{"formula": "Sr3VO4", "sg": "Pm-3m", "xc": "CHGNet 0.3.0 (machine-learned potential)", "volume [Å³/atom]": 16.0}
{"formula": "K3GaP2", "sg": "C2/c, No. 15", "xc": "DFT (PBE)", "volume [Å³/atom]": 37.8}
{"formula": "Nb5Al2C3", "sg": "R-3m", "xc": "DFT (PBEsol)", "volume [Å³/atom]": 13.6}
{"formula": "BaSnO2", "sg": "P4mm, No. 99", "xc": "optB88-vdW", "volume [Å³/atom]": 19.4}
{"formula": "NbV3O8", "sg": "Immm, No. 71", "xc": "PET-OMat-S (machine-learned potential)", "volume [Å³/atom]": 10.9}
{"formula": "ordered Hf0.25Zr0.25Ti0.5O2", "sg": "C2/m, No. 12", "xc": "r2SCAN meta-GGA", "volume [Å³/atom]": 11.5}
{"formula": "ordered In0.6Ga0.4P", "sg": "R3m, No. 160", "case": "-3% biaxial strain in the (0001) plane", "xc": "SevenNet-0 (machine-learned potential)", "volume [Å³/atom]": 23.3}
{"formula": "wurtzite AlN", "sg": "P63mc", "observed": "volume = 10.43 Å³/atom (diffraction)", "xc": "PET-OMat-S+D3(BJ) (machine-learned potential)", "volume [Å³/atom]": 10.4}